DFT results

We ran PBE on W2N (space group R-3m) and found that its density of states within about 0.2 eV of the Fermi level is 0.570 states/eV per atom and its mean Fermi velocity is 3.893 10⁵ m/s.

When Ti3SiC4 (space group P-43m) (cell parameters taken from Sn3SiC4) is calculated with PBEsol, the mean electron effective mass is 0.59 m_e.

We ran LDA on Mg2SnSiN4 (space group I-4) (+0.8% uniaxial strain along [001]) and found that its volume is 12.0 Å³/atom.

When Ba4Ti2PtO10 (space group Cmce) (ε_[010] = +3%, uniaxial) is calculated with PBEsol, the volume is 14.8 Å³/atom. In experiments on unstrained Ba4Ti2PtO10 (Cmce), the volume is 14.81 Å³/atom (diffraction).

We ran LDA on Ni4AgZn5 (space group P4/mmm) (ε_[110] = -0.75%, uniaxial) and found that its density of states within about 0.2 eV of the Fermi level is 0.339 states/eV per atom.

We ran GFN1-xTB (tight binding) on Ga3PAs2 (space group I-4m2) and found that its volume is 23.5 Å³/atom.

When Cd3ZnTe4 (space group Cm) (biaxial ε∥ = -3%, (001) plane) is calculated with r2SCAN (remark: doubtful), the energy relative to the unstrained cell is 12.21 meV/atom.

When GeSn3O8 (space group P-4m2) is calculated with PBE, the density is 5.756 g/cm³, the mean distance to the nearest neighbour is 2.009 Å, the lattice constant a is 3.989 Å, the lattice constant c is 10.10 Å and the mean distance from the Sn site to its 4 nearest neighbours is 2.064 Å.